DFT results

compound & symmetry & case & functional & remark & result & measured \\
\hline
trigonal scandium indium nitride ScInN2 & P-3m1 & - & DFT-HSE06 & - & calculated smallest valence-to-conduction band gap at the same k-point 2.286 eV & - \\
tetragonal scandium indium gallium nitride Sc3InGaN5 & I4mm & - & DFT (LDA) & doubtful: it includes the strain energy of another functional's geometry & formation energy from the elements -1.45 eV per atom & - \\
trigonal intermetallic Ag3In & P-3m1 & biaxially strained by -1.2% in the (0001) plane & PET-OMat-S (machine-learned potential) & - & softest optical mode frequency at q = 0 (negative if unstable) 56.70 cm^-1 & - \\
PbSi4C5 & I-4 & - & MS2 & - & directionally averaged hole effective mass (harmonic mean) 1.439 m₀ & - \\
Sn3N4 & P31c & -2.4% uniaxial strain along [1-100] & DFT-PBEsol & - & volume 16.8 Å³/atom & - \\
cubic InP & F-43m & biaxially strained by -2% in the (001) plane & Vashishta (force field) & without LO-TO splitting & highest optical phonon frequency at Γ 334 cm^-1 & unstrained InP (zincblende, F-43m): highest zone-centre phonon = 308.2 cm⁻¹ (4.2 K, quoted from earlier work) \\
rhombohedral tin oxide SnO2 & R32 & - & DFT-PBEsol & - & volume 25.8 Å³/atom & SnO2 (P42/mnm): volume = 11.92 Å³/atom (diffraction) \\
AuPb2Sn2 & Ccc2 & -1% biaxial strain in the (001) plane & rev-vdW-DF2 & - & density of states within about 0.2 eV of the Fermi energy 0.503 states/eV per atom; strain-induced change in total energy 0.782 meV per atom; avg. in-plane stress (+ = tension) -0.549 GPa & - \\
trigonal Zn2SeTe & P3m1 & - & PBE+D3 & without LO-TO splitting & highest optical phonon frequency at Γ 213 cm^-1 & - \\
orthorhombic iron nickel boride Fe3NiB2 & Cmcm & - & DFT-r2SCAN & - & net magnetic moment μ 1.20 Bohr magnetons per atom & - \\
monoclinic Pt2GeSi & P21 & - & DFT-PBEsol & - & average distance from the Pt site to its 13 nearest neighbors 2.955 angstrom & - \\
hexagonal hafnium molybdenum nitride HfMoN2 & P-6m2 & - & MACE-MPA-0 (machine-learned potential) & - & compression modulus 280 GPa & - \\
orthorhombic Na2TeO4 & Fddd & - & PBE0@PBE & - & calculated E_gap 4.79 eV & - \\
spinel FeCr2S4 & Fd-3m & external pressure of 4 GPa & DFT-PBE & - & density of states within about 0.4 eV of the Fermi energy 0.472 states/eV per atom; spin polarization around the Fermi energy 82.14 %; maximum local spin moment 2.895 μB & FeCr2S4 (Fd-3m) at ambient pressure: ordered moment = 3.69 μB (for Fe, 4 K, neutron powder diffraction) \\
trigonal Al4Te2SeS & P3 & - & DFT (LDA) & - & volume 26.0 Å³/atom & - \\
zinc-blende ZrC & - & - & DFT-PBEsol & - & formation energy from the elements -0.24 eV per atom & ZrC (NaCl type, Fm-3m): formation enthalpy = -0.954 eV/atom (298 K) \\
monoclinic titanium platinum palladium silicide TiPt2PdSi4 & Pm & biaxially strained by -1.5% in the (001) plane & DFT (LDA) & - & volume 14.5 Å³/atom & - \\
paraelectric LiNbO3 & - & external pressure of 8 GPa & PET-OMAD-S (machine-learned potential) & - & volume 10.1 Å³/atom & LiNbO3 (R-3c) at ambient pressure: volume = 10.29 Å³/atom (diffraction) \\
NiAs-type TiSb & - & +2% uniaxial strain parallel to [0001] & DFT-PBEsol & - & calculated E_gap 0.00 eV & - \\
cubic aluminum gallium arsenide Al3GaAs4 & P-43m & - & DFT-HSE06 & - & calculated smallest valence-to-conduction band gap at the same k-point 1.980 eV & Ga0.25Al0.75As (alloy, F-43m): smallest direct gap = 2.42 eV (300 K, Schottky barrier photoresponse) \\
tetragonal HfGeN2 & P4/mmm & - & MACE-MPA-0 (machine-learned potential) & - & volume 11.9 Å³/atom & - \\
Bi2O2Te & I4/mmm & - & LAK & - & formation energy from the elements -0.95 eV per atom & - \\
cubic intermetallic CoTi & Pm-3m & with the lattice vectors of CoAl & DFT-PBEsol & without LO-TO splitting & highest optical phonon frequency at Γ 284 cm^-1 & - \\
hexagonal WMoS2Se2 & P-6m2 & +0.5% uniaxial strain parallel to [1-100] & B3LYP & - & calculated E_gap 1.34 eV & WMoS2Se2 (alloy, P63/mmc): optical gap = 1.74 eV (nanostructure, UV-Vis absorbance) \\